Computed values

- ZrNbN<sub>2</sub> (Pmma, no. 51): PBEsol computed band gap 0.00 eV
- CuSbTe<sub>2</sub> (Pmn2<sub>1</sub>, no. 31): PBE+D3(BJ) density of states within about 0.2 eV of the Fermi level 0.549 states/eV per atom
- rutile TiO<sub>2</sub>: LDA elastic constant C33 522.3 GPa, elastic constant C44 123.9 GPa, Poisson's ratio (Hill average) 0.302 [measured: C33 = 484 GPa (rutile, single crystal, 293 K), C44 = 123.8 GPa (single crystal, 300 K), Poisson's ratio = 0.28 (296 K, purity 99.6%, sample density 4.01 g/cm3)]
- GaS (R3m, no. 160), constrained to the GaSe lattice: PBE+D3(BJ) mean electron mass 0.18 electron masses
- LiCu<sub>3</sub>O<sub>2</sub> (R-3m, no. 166): PBEsol lattice constant a 5.927 Å, lattice constant c 7.359 Å, density 5.109 g/cm³, mean distance to the nearest neighbour 1.820 Å
- ordered Si<sub>0.5</sub>Ge<sub>0.25</sub>Sn<sub>0.25</sub> (P-4m2, no. 115), biaxial ε<sub>∥</sub> = -1%, (001) plane: PBEsol energy relative to the unstrained cell 1.921 meV/atom, mean in-plane stress, positive in tension -1.252 GPa
- ordered Hf<sub>0.25</sub>Zr<sub>0.75</sub>S<sub>2</sub> (P-4m2, no. 115): PBE mean electron mass 0.20 electron masses
- In<sub>2</sub>NAs (R3m, no. 160), biaxial ε<sub>∥</sub> = -2%, (0001) plane: PBE (remark: without LO-TO splitting) top optical phonon 456 cm⁻¹
- Ir<sub>3</sub>Ge<sub>7</sub> (Im-3m, no. 229), +1% strain along the [001] axis, no transverse cell relaxation: PBEsol density of states within about 0.4 eV of the Fermi level 0.214 states/eV per atom, energy relative to the unstrained cell 1.263 meV/atom, uniaxial stress, positive in tension 2.784 GPa
- PdNi (P-3m1), -1% biaxial strain in the (0001) plane: MACE-MPA-0 (machine-learned potential) volume 13.2 Å³ per atom
- Na<sub>2</sub>LiAsO<sub>4</sub> (P-6m2, no. 187): SevenNet-l3i5 (machine-learned potential) (remark: without LO-TO splitting) top optical phonon 884 cm⁻¹
- CsNa4 (Immm): LDA lowest optical phonon at the zone centre (negative if imaginary) 49.26 cm⁻¹
- orthorhombic ZnSnN<sub>2</sub> (Pna2<sub>1</sub>, no. 33): LDA volume 13.2 Å³ per atom
- ordered Al<sub>0.5</sub>Ga<sub>0.5</sub>N (P3m1, no. 156): PBEsol volume 10.9 Å³ per atom
- MgCu<sub>5</sub>O<sub>6</sub> (Cm, no. 8): MACE-MPA-0 (machine-learned potential) bulk modulus 126 GPa
- GaAs: PBE+D3 computed band gap 0.29 eV [measured: band gap = 1.43 eV (bulk)]